SevenNet-l3i5 (machine-learned potential) gives Cr1 F2 Sn2 Te2 (P$\bar{4}$m2, #115) (remark: not the ground state) an average volume per atom of 24 Å³/atom.
MS0 predicts that Hg1 Pb1 S3 Sn1 (P3m1, #156) has a formation energy from the elements of -0.2 eV per atom.
HSE06 predicts that ordered Hg$_{0.6}$Zn$_{0.4}$S (I$\bar{4}$m2, #119) (under uniaxial strain of -0.5% in the [001] direction) has a unit-cell parameter a of 4.031 Å, a c lattice constant of 28.82 Å, a ρ$_{calc}$ of 6.333 g/cm³, a mean distance to the closest neighbouring atom of 2.445 Å, a shortest S–neighbor distance in the first coordination shell of 2.375 Å and a maximum first-shell bond length around sulfur of 2.552 Å.
HSE06+D3(BJ) gives As2 Mg2 Sc1 (P$\bar{3}$m1, #164) an average volume per atom of 20 Å³/atom.
PBEsol predicts that Co1 Rh8 (I4/mmm, #139) (4 GPa) (remark: doubtful: two programs disagree under PBEsol) has a largest local magnetic moment (spin contribution) of 1.053 μ_B.
HSE06+D3(BJ) predicts that Hf1 Te6 Ti2 (P$\bar{3}$1m, #162) (P$\bar{3}$1m configuration, 33% heteroatomic pairs) has a density of states within about 0.4 eV of the Fermi energy of 0.277 states/eV per atom.
MACE-MPA-0 (machine-learned potential) gives ordered Cd$_{0.375}$Hg$_{0.625}$S$_{0.5}$Se$_{0.5}$ (P3m1, #156) a G$_H$ of 13.47 GPa, a Hill-averaged Young's modulus of 36.56 GPa, a c$_{11}$ of 61.22 GPa, a c$_{12}$ of 36.09 GPa, a c$_{13}$ of 28.92 GPa and a c$_{33}$ of 74.66 GPa.
r2SCAN+D3(BJ) predicts that C10H8Br2Cl2N2Pd (P-1) (at 2 GPa) has a unit-cell parameter a of 4.723 Å, a b-axis length of 7.269 Å, a c lattice constant of 8.963 Å, a ρ$_{calc}$ of 2.751 g/cm³, a mean distance to the closest neighbouring atom of 1.324 Å and a shortest H–neighbor distance in the first coordination shell of 1.076 Å. When C10H8Br2Cl2N2Pd (P-1) is measured, a = 5.465, b = 6.96, c = 9.592 Å (150 K, X-ray diffraction, on the paper's own axes).
PBEsol+DMFT predicts that TiCo6Si5 (Cmmm) has a largest persistent d-electron local moment in the paramagnet of 0.271 μ_B, a largest equal-time local magnetic moment of any d shell of 1.581 μ_B and a quasiparticle mass renormalization of 1.464.
PBEsol predicts that Hf1 P1 Ti1 (P$\bar{6}$2m, #189) (under uniaxial strain of -0.5% in the [11$\bar{2}$0] direction) has a theoretical band-gap energy of 0.0 eV.
r2SCAN gives WPt3 (P4/mmm) a density of states within about 0.2 eV of the Fermi energy of 0.710 states/eV per atom and an average Fermi velocity of 5.637 10⁵ m/s.
PBEsol predicts that Ag1 Pt5 Se1 (P4/mmm, #123) has a density of states within about 0.2 eV of the Fermi energy of 0.573 states/eV per atom, a G$_H$ of 52.00 GPa, a Hill-averaged Young's modulus of 143.4 GPa, a c$_{11}$ of 259.8 GPa, a c$_{12}$ of 205.9 GPa and a c$_{13}$ of 161.6 GPa.